| compound | space group | case | theory | remark | result | experimental value |
|---|---|---|---|---|---|---|
| TiO₂ | Fd3̄m | - | Buckingham (force field) | - | relative energy vs. the P6222 polymorph -13.90 meV/atom | - |
| In5AlP6 | Pm | - | LDA | - | reciprocal of the direction-averaged inverse hole effective mass 0.141 m_e | - |
| Mg2ZnCl6 | C2/m | -1% biaxial strain in the (001) plane | PBE+D3(BJ) | without LO-TO splitting | top zone-centre optical mode 336 cm⁻¹ | - |
| MnTe | Cmcm | - | MACE-MPA-0 (machine-learned potential) | doubtful | atomic volume 23.9 A^3/atom | MnTe (P63/mmc): volume 25.70 Å³/atom (300 K, diffraction) |
| Sr₂TiFeO₆ | P4/mmm | - | PBEsol | - | formation energy from the elements -2.67 eV per atom | - |
| SiPBr | Ima2 | - | GW (G₀W₀@PBEsol) | - | theoretical direct band gap 2.252 eV | - |
| Al₆P₅As | P3m1 | on the lattice of Ga6P5As | PW91 | - | theoretical VBM–CBM gap 1.63 eV | - |
| Cd2AsBr | P3m1 | - | PET-OMat-S+D3(BJ) (machine-learned potential) | doubtful: the cell is unstable against strain in DFT | isotropic shear modulus μ (Hill approximation) 7.58 GPa; VRH-averaged elastic modulus E 20.91 GPa; elastic stiffness coefficient c11 59.90 GPa; elastic stiffness coefficient c12 38.00 GPa; elastic stiffness coefficient c13 12.68 GPa; elastic stiffness coefficient c33 35.00 GPa | - |
| ilmenite-type NaNbO₃ | - | - | SevenNet-l3i5 (machine-learned potential) | - | formation energy from the elements -2.43 eV per atom | NaNbO3 (Pbcm): formation enthalpy -1315.9 kJ/mol (298 K) |
| rock-salt SrS | Fm3̄m | +2.4% biaxial strain in the (110) plane | PBE+D3 | - | total energy per atom referenced to zero strain 9.635 meV/atom; average in-plane stress (σxx + σyy)/2 (tensile > 0) 2.252 GPa | - |
| ordered W₀.₅Mo₀.₅Te₂ | P6̄m2 | -3% biaxial strain in the (0001) plane | HSE06@PBE | - | theoretical direct band gap 1.492 eV | - |
| ordered Sc₀.₄In₀.₂Al₀.₄N | I4/mmm | -1% uniaxial strain along [001] | MACE-MPA-0+D3(BJ) (machine-learned potential) | - | atomic volume 10.5 A^3/atom | - |